r²SCAN gives MgCdSTe [R3m] a volume of 29.0 Å³ per atom.

PET-OMat-S (machine-learned potential) gives UPt4B [P6/mmm] a volume of 16.5 Å³ per atom.

PBEsol predicts that Mg7Zn [P-6m2] (-0.5% uniaxial strain along [1-100]) has a volume of 21.0 Å³ per atom.

PET-OMat-S (machine-learned potential) gives Al3In3N3P2As [P1] a volume of 17.9 Å³ per atom.

PBEsol predicts that SrLu2HfO6 [R-3] has a volume of 14.7 Å³ per atom.

HSE06 gives NaAlSiO4 [I-4] (I-4 order with 100% unlike pairs) a volume of 13.5 Å³ per atom. Experiment gives NaAlSiO4 (P32) a volume of 13.44 Å³/atom (300 K, diffraction).

r²SCAN predicts that RbRhS2 [R-3m] has a volume of 21.1 Å³ per atom.

r²SCAN predicts that Ta2WCo5 [Pmmm] (at 8 GPa) has a volume of 12.2 Å³ per atom.

LDA+SOC predicts that TaPd [P4/nmm] has a volume of 15.7 Å³ per atom.

PBEsol predicts that CeAl [Cmcm] has a volume of 21.5 Å³ per atom.

r²SCAN predicts that NbWRu2Co2 [Imm2] has a volume of 13.9 Å³ per atom.

HSE06 gives Ag5Pt2 [I4/mmm] a volume of 16.8 Å³ per atom.